{"compound": "indium aluminum phosphide In2AlP3", "space_group": "Cmc21", "method": "PBEsol", "mean atomic volume [Å3/atom]": 23.6}
{"compound": "Cs4BeAs2", "space_group": "R-3m", "method": "r²SCAN", "mean atomic volume [Å3/atom]": 43.5}
{"compound": "CsRbAg2SSe", "space_group": "Pm", "method": "HSE06", "mean atomic volume [Å3/atom]": 38.3}
{"compound": "Mg-Sc-Rh-Ag compound MgSc7Rh2Ag6", "space_group": "I4mm", "method": "LDA", "mean atomic volume [Å3/atom]": 17.6}
{"compound": "Pb2GeTeSe2", "space_group": "C2/m", "method": "PBEsol", "mean atomic volume [Å3/atom]": 27.4}
{"compound": "AcCN2F", "space_group": "P21/m", "method": "r²SCAN", "mean atomic volume [Å3/atom]": 14.7}
{"compound": "Au-Sn compound Au2Sn", "space_group": "I4/mmm", "method": "LDA", "mean atomic volume [Å3/atom]": 19.0}
{"compound": "lanthanum hafnium arsenide La4HfAs5", "space_group": "I4", "method": "PET-OMat-S (machine-learned potential)", "mean atomic volume [Å3/atom]": 27.4}
{"compound": "Nb2CN", "space_group": "Cmc21", "method": "PBEsol", "mean atomic volume [Å3/atom]": 11.0}
{"compound": "CsNa2TaSeS3", "space_group": "Cm", "method": "PBEsol", "mean atomic volume [Å3/atom]": 29.4}
{"compound": "niobium titanium vanadium oxide Nb2TiVO8", "space_group": "Imm2", "method": "PET-OMat-S (machine-learned potential)", "mean atomic volume [Å3/atom]": 11.8}
{"compound": "Pt4NiPd3Au4Ga4", "space_group": "I4mm", "method": "PET-OMat-S (machine-learned potential)", "mean atomic volume [Å3/atom]": 15.5}
{"compound": "K2Ba2Hg2BiSb", "space_group": "P-4m2", "method": "HSE06", "mean atomic volume [Å3/atom]": 37.0}
{"compound": "WSnF5", "space_group": "C2/c", "method": "PET-MAD-S 1.6 (machine-learned potential)", "mean atomic volume [Å3/atom]": 14.8}
{"compound": "Pd-Ag-Zn compound PdAg4Zn5", "space_group": "P4/mmm", "method": "r²SCAN", "mean atomic volume [Å3/atom]": 15.2}
{"compound": "zirconium tin selenide ZrSnSe4", "space_group": "Pmn21", "method": "r2SCAN+D3(BJ)", "mean atomic volume [Å3/atom]": 26.3}
{"compound": "K2SiH6", "space_group": "P-3m1", "method": "PBEsol", "mean atomic volume [Å3/atom]": 11.9}
{"compound": "Lu2Te3 (lutetium sesquitelluride)", "space_group": "Fddd", "method": "HSE06", "mean atomic volume [Å3/atom]": 33.6}
{"compound": "Cs2UBr6 (dicesium uranium hexabromide)", "space_group": "Fm-3m", "method": "MACE-MPA-0 (machine-learned potential)", "mean atomic volume [Å3/atom]": 42.2}
{"compound": "beryllium cadmium lead arsenide BeCdPb2As4", "space_group": "C2", "method": "PBEsol", "mean atomic volume [Å3/atom]": 26.1}
{"compound": "Sc3HfZr2Ir6", "space_group": "Cmmm", "method": "r²SCAN", "mean atomic volume [Å3/atom]": 17.2}
{"compound": "NiAlNO", "space_group": "P4/nmm", "method": "PBEsol", "mean atomic volume [Å3/atom]": 10.4}
{"compound": "BiSbSi2O7", "space_group": "C2", "method": "BEEF-vdW", "mean atomic volume [Å3/atom]": 14.2}
{"compound": "Ti-Nb compound TiNb", "space_group": "P4/nmm", "method": "PBEsol", "mean atomic volume [Å3/atom]": 17.0}
{"compound": "magnesium mercury zinc selenide Mg2HgZn2Se5", "space_group": "R3m", "method": "HSE06", "mean atomic volume [Å3/atom]": 25.6}
{"compound": "Cd2Hg2STe3", "space_group": "R3m", "method": "PBEsol", "mean atomic volume [Å3/atom]": 31.9}
{"compound": "Cd2Zn3HgS3Se3", "space_group": "Cm", "method": "r²SCAN", "mean atomic volume [Å3/atom]": 24.1}
{"compound": "Au-Ag-In compound Au8AgIn2", "space_group": "Immm", "method": "r²SCAN", "mean atomic volume [Å3/atom]": 19.0}
{"compound": "beryllium mercury sulfide BeHg3S4", "space_group": "I-42m", "method": "PBEsol", "mean atomic volume [Å3/atom]": 21.9}
{"compound": "Y6Ga2Se9S3", "space_group": "P1", "method": "HSE06", "mean atomic volume [Å3/atom]": 25.2}
{"compound": "Au-Ga compound AuGa", "space_group": "Pnma", "method": "r²SCAN", "mean atomic volume [Å3/atom]": 17.7, "lab value": "volume = 17.14 Å³/atom (diffraction)"}
{"compound": "corundum-type Mg4Ta2O9", "space_group": "P-3c1", "method": "HSE06", "mean atomic volume [Å3/atom]": 10.8, "lab value": "volume = 10.82 Å³/atom (diffraction)"}